Formula  Space group  Case  Theory  Remark  Result  experimental value
CoPt₃  Pmmn  -  LDA  -  net moment 0.7 μB per atom  Co0.25Pt0.75 (Pm-3m): saturation moment per atom 0.61 μB
ScGe2BiTe5  P3m1  -  evGW@r²SCAN  -  calculated smallest direct gap 0.982 eV  -
CoNiSi₂  P2₁  shear strain of +3.6% between the [010] and [001] directions  r2SCAN  -  mean distance to the nearest neighbour 2.311 Å; shortest distance from Si to its first shell of neighbours 2.277 Å; longest distance from Si to its first shell of neighbours 2.795 Å  -
Zr2Pt2Se5Te3  Pm  +1.6% uniaxial strain along [100], other dimensions held  r²SCAN+rVV10  -  mean distance to the nearest neighbour 2.610 Å; shortest distance from Se to its first shell of neighbours 2.540 Å; longest distance from Se to its first shell of neighbours 2.833 Å  -
CsNbN2  Fd-3m  -  mBJ  -  calculated band gap 2.1 eV  -
Sr4In2Zn6Sn3Ge5  Fmm2  -1.5% biaxial strain in the (001) plane  PET-OMat-S (machine-learned potential)  -  volume 24 Å³ per atom  -
Ba₂AgHg₄Sb₃  P4̄m2  lattice parameters set to Ba₂AgAu₄Sb₃ values  PBEsol  doubtful  density of states within about 0.2 eV of the Fermi level 0.370 states/eV per atom  -
Pt₃Co₃Ni₄  P3m1  -  EAM (force field)  -  bulk modulus 186 GPa  -